Ta3Mo (#123), (001) in-plane biaxial strain of -0.75%
functional: PET-OMAD-S (machine-learned potential)
energy relative to the unstrained structure: 1.133 meV/atom
average in-plane normal stress (+ tensile, − compressive): -1.407 GPa

Ag3SbO3 (R3c)
functional: PBEsol
effective mass of electrons: 1.23 m_e

Cd4ZnO5 (#166), (0001) in-plane biaxial strain of -0.8%
functional: PBEsol
energy relative to the unstrained structure: 1.158 meV/atom
average in-plane normal stress (+ tensile, − compressive): -1.715 GPa

SnSiO4 (#65), in the GeSiO4 lattice
functional: LDA
remark: without LO-TO splitting
highest optical phonon frequency at Γ: 1047 cm-1

YLuSi2O7 (C2/m), -1.5% biaxial strain in the (100) plane, other dimensions held
functional: r2SCAN+rVV10
hole effective mass (harmonic mean over directions): 2.785 m_e

CdS (P63mc), at 1 GPa
functional: PET-OMat-S+D3(BJ) (machine-learned potential)
cell volume per atom: 24.8 Å³/atom
experimental value: CdS (F-43m) at ambient pressure: volume = 24.81 Å³/atom (diffraction)

MgZrTiO5 (#38)
functional: PBEsol
theoretical VBM–CBM gap: 3.04 eV

MgAg2V2F14 (#12)
functional: PBE+U
cell length a: 8.808 angstrom
b lattice parameter: 6.471 angstrom
lattice constant c: 9.040 angstrom
lattice angle β of the conventional cell: 90.70 degrees

WMo6 (Fmmm), +1.5% biaxial strain in the (001) plane
functional: r2SCAN+rVV10
theoretical VBM–CBM gap: 0.00 eV

CsW2O6 (Fd-3m), +3% biaxial strain in the (001) plane, other dimensions held
functional: MACE-MPA-0 (machine-learned potential)
energy relative to the unstrained structure: 20.84 meV/atom
average in-plane normal stress (+ tensile, − compressive): 6.596 GPa

InS (indium(II) sulfide) (#160)
functional: LDA
cell volume per atom: 24.9 Å³/atom
experimental value: InS (Pnnm): volume = 23.29 Å³/atom (diffraction)

MgSnO2 (#166)
functional: PBEsol
enthalpy of formation: -1.73 eV/atom